Computed values

CsCo2P2 (space group I4/mmm) / r²SCAN, from the Fermi surface / mean plasma frequency: 3.15 eV
CsCl-type CoSc / r²SCAN, at 300 K with vibrations / volume at 300 K with vibrations by r2SCAN: 15.63 Å³ per atom; vs experiment: volume = 15.55 Å³/atom (diffraction)
Ca2Ni3O8 (space group C2/m) / r²SCAN+U / formation energy: -1.59 eV/atom
Be3Pd2Si (space group P6_3/mmc) / DFT (r2SCAN) / shear modulus: 72 GPa / Young's modulus: 190 GPa
filled Re3B-type V3PN, spin-orbit: if heavy / DFT (r2SCAN) / resistivity at 300 K of a square wire 8 nm wide in r2SCAN, with any correction for spin-orbit coupling: 61.1 μΩ cm
MgPb4Se5 (space group I4), temperature: 600, bands: hse06, carriers: electrons, doping: 19 / r²SCAN's bands fitted to HSE06's (with spin-orbit coupling) / band gap of the bands used, in HSE06 with spin-orbit coupling: 0.78 eV
chalcopyrite ZnSiSb2 / DD-RSH-CAM with spin-orbit coupling / calculated band gap: 0.92 eV
VNb8 (space group I4/mmm) / DFT (r2SCAN) / net magnetic moment: 0.00 μB/atom
actinium phosphide(100) (space group Fm-3m) / DFT (r2SCAN) / surface energy: 0.63 J/m2
Sn3InRbGe2 (space group Cmc2_1), temperature: 300, bands: hse06, doping: 19 / Boltzmann transport with scattering in proportion to the density of states (r²SCAN's bands fitted to HSE06's, with spin-orbit coupling) / Seebeck coefficient with 10¹⁹ electrons per cm³ at 300 K, with scattering in proportion to the density of states: -80 μV/K / Seebeck coefficient with 10¹⁹ holes per cm³ at 300 K, with scattering in proportion to the density of states: 154 μV/K
Sn3Hf7O20 (space group P2/c) / hybrid DFT (HSE06) / calculated least direct gap: 5.77 eV / density: 8.77 g/cm³ / energy above competing phases: 25 meV/atom
Ga12HgK4Sb4P6 (space group I-43m) / DFT (r2SCAN) / calculated band gap: 1.12 eV
beryllium silicon nitride (space group P-4m2) / r²SCAN, quasi-harmonic to first order / mean linear thermal expansion at 300 K by r2SCAN: 3.1 10⁻⁶/K / mean linear thermal expansion from 300 to 1000 K by r2SCAN: 5.4 10⁻⁶/K / mean Grüneisen parameter at 300 K by r2SCAN: 0.88 / thermal pressure coefficient at 300 K by r2SCAN: 2.20 MPa/K / thermal expansion along a at 300 K by r2SCAN: 2.7 10⁻⁶/K / thermal expansion along b at 300 K by r2SCAN: 2.7 10⁻⁶/K
CdZnC2N4 (space group I2_12_12_1), temperature: 300 / Boltzmann equation in r²SCAN+rVV10 / mean lattice thermal conductivity at 300 K by the Boltzmann equation in r2SCAN: 1.95 W/(m K) / lattice thermal conductivity in r2SCAN with dispersion forces at 300 K in the worst direction: 1.40 W/(m K) / ratio of the lattice thermal conductivity in r2SCAN with dispersion forces at 300 K in the best direction to that in the worst: 2.1 / mean width of the phonons, as a share of their frequency, in r2SCAN with dispersion forces at 300 K: 5.4 % / share of the lattice thermal conductivity that is tunnelling between modes at 300 K by the Boltzmann equation in r2SCAN: 33.62 %
In6Ga2SeS7 (space group P1) / r²SCAN+rVV10 / bulk modulus: 34 GPa
CsCl-type GaNi / DFT (r2SCAN) / shear modulus: 51 GPa / Young's modulus: 140 GPa
InMg2B2 (space group R-3m) / DFT (r2SCAN) / shear modulus: 49 GPa / Young's modulus: 124 GPa
copper tantalum telluride (space group P-43m) / DD-r²SCANH with spin-orbit coupling / calculated band gap: 1.70 eV
Mg11Ba2Tl2Sb2F34 (space group P-1) / DD-r²SCANH with spin-orbit coupling / excess of the least direct gap over the band gap by DD-r2SCANH: 0.06 eV
AlCa2SbO6 (space group R3), temperature: 300, mass of: Al, mass: 121.8 / Boltzmann equation in PET-MAD, on a structure that the potential relaxed and DFT didn't, with Al's mass set to 121.8 / share of the lattice thermal conductivity that is tunnelling between modes at 300 K by the Boltzmann equation in a learned potential, with one element's mass changed: 4.35 % / share of the heat-carrying phonons' scattering that is by four-phonon collisions at 300 K by the Boltzmann equation in a learned potential, with one element's mass changed: 2.8 % / free path beyond which half of the heat is carried at 300 K by the Boltzmann equation in a learned potential, with one element's mass changed: 54.1 nm / lattice thermal conductivity along a at 300 K by the Boltzmann equation in a learned potential, with one element's mass changed: 8.66 W/(m K) / lattice thermal conductivity along b at 300 K by the Boltzmann equation in a learned potential, with one element's mass changed: 8.66 W/(m K) / lattice thermal conductivity along c at 300 K by the Boltzmann equation in a learned potential, with one element's mass changed: 6.35 W/(m K)
Ba2SiAs4 (space group I-42d), temperature: 300, bands: hse06, carriers: electrons, doping: 19 / AMSET without the carriers' screening of phonons (r²SCAN's bands fitted to HSE06's, with spin-orbit coupling) / Seebeck coefficient with 10¹⁹ electrons per cm³ at 300 K by AMSET: -345 μV/K / peak power factor with electrons at 300 K by AMSET: 12.7 μW/(cm K²) / peak power factor with electrons at 300 K by AMSET along the best axis: 16.9 μW/(cm K²) / ratio of the best axis's peak power factor with electrons at 300 K by AMSET to the worst axis's at that doping: 1.5 / peak figure of merit with electrons at 300 K for an assumed lattice: 0.27
Ni2Si (space group Pnma) / DFT (r2SCAN) / formation energy: -0.53 eV/atom; vs experiment: formation enthalpy = -0.455 eV/atom (anti-PbCl2 type, low-temperature form, 298 K)
Ca2FeOsO6 (space group P21/c) / r²SCANh / largest atomic moment: 3.86 μB / magnetisation: 0.00 T / lead of parallel spins over the best other order: -232 meV per magnetic atom
zirconium oxide (space group Pbca) / DFT (r2SCAN) / density: 5.11 g/cm³ / energy above competing phases: 61 meV/atom / cohesive energy: 7.47 eV/atom; vs experiment: ZrO2 (P21/c): cohesive energy = 7.59 eV per atom (atomization enthalpy at 298 K, from measured heats, thermochemical cycle); ZrO2 (phase not stated): density = 5.76 g/cm³